- BeCdZnTe3 (space group P3m1), (11-20) surface, 6.4 Å film: WC (remark: doubtful: it includes the strain energy of another functional's geometry) γ_surf 0.3 J m⁻²
- WSe2 (space group P-6m2), Ta substituting for W (site 1 of 3), 1 in 12: DD-PBE0 calculated largest gap near E_F 0.924 eV, calculated HOMO-LUMO gap 0.000 eV; vs observed: WSe2 (P-6m2): optical gap 1.61 eV (film, 1 layer, optical absorption edge)
- monoclinic TlHClBr (space group Cm): r²SCAN electron band mass 0.63 m_e
- Y₅Ir₂, slab cut parallel to the (001) plane, approximately 7 Å thick, with Cu on the outermost Ir sites: HSE12+SOC electronic density of states near the Fermi level (within about 0.2 eV) 0.788 states/eV per atom
- tetragonal PuOF (100) (space group P4/nmm), 9.8-Å-thick slab: r²SCAN EA 1.8 eV
- orthorhombic Pt₃Pd₁₃ (space group Amm2), neutral vacancy on the Pd sublattice (site 7 of 7), 32-atom supercell: r²SCAN mean radial shift ⟨Δr⟩ of the defect's first neighbours (negative if inward) -0.058 angstrom, maximum host-atom displacement 0.074 angstrom
- Mg6Ga2N (space group Fm-3m): r2SCAN+D3(BJ)+SOC (remark: doubtful: it includes the strain energy of another functional's geometry) heat of formation -0.3 eV atom⁻¹
- trigonal Hf₃S₃Se₂Te (space group P3m1): r2SCAN+D3(BJ) (remark: doubtful) electronic density of states near the Fermi level (within about 0.4 eV) 0.153 states/eV per atom